ordered Mg0.5Zn0.5Se [R3m], +1.5% biaxial strain in the (0001) plane, other dimensions held by DFT (LDA) (remark: without LO-TO splitting) => ω_max(Γ) 290 cm⁻¹
fcc lithium by PBEsol+SOC => atomic volume 20.1 Å^3/atom [experiment: volume 21.35 Å³/atom (diffraction)]
NbTaO5 [Pm], +1.5% biaxial strain in the (001) plane by DFT-PBEsol (remark: doubtful) => electron effective mass m* 0.43 m₀
niobium arsenide [I41md] by DFT-PBE => atomic volume 17.7 Å^3/atom [experiment: volume 17.39 Å³/atom (diffraction)]
orthorhombic silicon disulfide, -1.5% uniaxial strain along [010] by PBE+D3 => calculated smallest direct gap 2.853 eV
calcium orthogermanate [Pbam] by HSE06@PBE => calculated smallest direct gap 4.664 eV
ReSnTe4 [P3m1] by r²SCAN+rVV10 => calculated energy band gap 0.00 eV
In2CaSbP [P63mc] by LAK (remark: doubtful: it includes the strain energy of another functional's geometry) => formation energy -0.61 eV atom⁻¹
IrGdSr2O6 [R-3] by PBE+U => maximum local spin moment 6.830 μ_B
ordered Ta0.25Nb0.75N [P-6m2], +0.75% biaxial strain in the (0001) plane by DFT-PBE => E(ε) − E(0) 2.747 meV per atom, mean in-plane stress (negative in compression) 5.332 GPa
CdS [P63/mmc], +2% uniaxial strain along [11-20] by PBEsol+D3(BJ) => calculated smallest direct gap 0.600 eV [experiment: unstrained CdS (P63mc): band gap 2.5 eV]
CrW3O12 [Pmmm] by DFT-PBEsol => mean density of states in a window of roughly ±0.4 eV centred on E_F 0.370 states/eV per atom
Hf2PbBaO6 [P4/mmm], -1.6% biaxial strain in the (001) plane by vdW-DF (remark: doubtful) => hole effective mass (harmonic mean over directions) 1.553 m₀
Sr2HfZrO6 [Pmm2], on the lattice of Sr2HfTiO6 by LAK => calculated smallest direct gap 4.670 eV
B6P [R-3m], -1% biaxial strain in the (10-10) plane by revPBE => calculated energy band gap 2.44 eV [experiment: unstrained B6P (R-3m): band gap 3.3 eV (300 K, indirect)]
aluminum nitride, at 10 GPa by DFT-PBEsol => static ε_r 8.2 [experiment: AlN (wurtzite, P63mc) at ambient pressure: static permittivity 9.14 (300 K, reflectivity)]
Fe7Pt8Ni [Cmmm], -2% biaxial strain in the (001) plane by MACE-MPA-0 (machine-learned potential) => atomic volume 13.7 Å^3/atom
anti-Ruddlesden-Popper Sr4P2O, +1.5% biaxial strain in the (001) plane by PET-OMAD-S (machine-learned potential) => E(ε) − E(0) 4.256 meV per atom, mean in-plane stress (negative in compression) 1.727 GPa
NaICl2 [R-3m] by DFT-PBE (remark: without LO-TO splitting) => ω_max(Γ) 236 cm⁻¹
NiAgCuAl [F-43m] by PET-OMat-S (machine-learned potential) (remark: without LO-TO splitting) => ω_max(Γ) 264 cm⁻¹
Li2AgSn [Fm-3m] by DFT (LDA) => compression modulus 62 GPa
SnPbCs2Cl6 [P4/mmm], +1.5% shear strain between [110] and [001] by vdW-DF-cx (remark: doubtful: the result may have an error that comes from the set-up or the analysis) => electron effective mass m* 0.26 m₀
ordered PbS0.5Se0.5 [P4/nmm] by DFT-r2SCAN => hole effective mass (harmonic mean over directions) 0.148 m₀
MoCSi [I4mm], +3% biaxial strain in the (001) plane by DFT-r2SCAN => mean density of states in a window of roughly ±0.2 eV centred on E_F 0.671 states/eV per atom, average band velocity magnitude at E_F 4.181 10⁵ m/s
cubic BaTiO3 [Pm-3m], +3.6% shear strain between [001] and [110] by DFT-r2SCAN (remark: doubtful) => hole effective mass (harmonic mean over directions) 1.268 m₀
P2TeO8 [C2/m] by MACE-MPA-0+D3(BJ) (machine-learned potential) => atomic volume 12.7 Å^3/atom
SnGeSTe [R3m] by DFT-PBEsol => calculated smallest direct gap 0.193 eV
PbGeO2 [P4/nmm] by DFT (LDA) (remark: without LO-TO splitting) => ω_max(Γ) 525 cm⁻¹
Re2O4Cl5 [P1], -0.75% biaxial strain in the (001) plane by DFT-PBEsol (remark: doubtful) => electron effective mass m* 3.86 m₀
galena (lead sulfide), at 2 GPa by DFT-PBEsol => atomic volume 24.9 Å^3/atom [experiment: PbS (Fm-3m) at ambient pressure: volume 25.86 Å³/atom (120 K, diffraction)]
ScSb3Se3Te3 [Cm], at 3 GPa by DFT-PBE => first-shell Sb bond distance (max.) 3.462 Å, dilatation ΔV/V -16.50 %
Ga2GeSiO7 [Cm], on the lattice of In2GeSiO7 by DFT-PBEsol => calculated energy band gap 1.59 eV